| formula | symmetry | case | theory | result | lab value |
|---|---|---|---|---|---|
| titanium diselenide | #164 | same cell size and shape as HfSe2 | LDA | C33 16.89 GPa; C44 9.19 GPa | unstrained TiSe2 (trigonal, P-3m1): C33 39 GPa (single crystal, inelastic neutron scattering), C44 14.3 GPa (single crystal, inelastic neutron scattering) |
| SrRu2HfO6 | #225 | - | SevenNet-0 (machine-learned potential) | G_H 20.98 GPa; E_VRH 60.77 GPa; C11 259.1 GPa; C12 163.7 GPa; C44 11.20 GPa | - |
| Ga3SeS2 | #12 | - | PBE+D3(BJ) | reciprocal of the direction-averaged inverse hole effective mass 0.327 m_e | - |
| RuCuAg | I4mm | - | WC | electronic DOS in a window of about ±0.2 eV centered on the Fermi energy 0.936 states/eV per atom; mean Fermi velocity ⟨v_F⟩ 3.657 10⁵ m/s | - |
| eta-MgZn2 | - | - | r²SCAN | formation enthalpy -0.2 eV atom⁻¹ | formation enthalpy -32.7 kJ/mol, or -0.113 eV/atom (298 K, tin solution calorimetry) |
| Sr2AgAuP2 | P-6m2 | - | PET-OMat-S (machine-learned potential) | formation enthalpy -0.8 eV atom⁻¹ | - |
| indium | #221 | - | SCAN | electronic DOS in a window of about ±0.2 eV centered on the Fermi energy 0.510 states/eV per atom; mean Fermi velocity ⟨v_F⟩ 13.83 10⁵ m/s; C11 73.21 GPa; C12 16.79 GPa; C44 -5.39 GPa | - |
| Zr2CN | #164 | - | r²SCAN | electronic DOS in a window of about ±0.4 eV centered on the Fermi energy 0.222 states/eV per atom | - |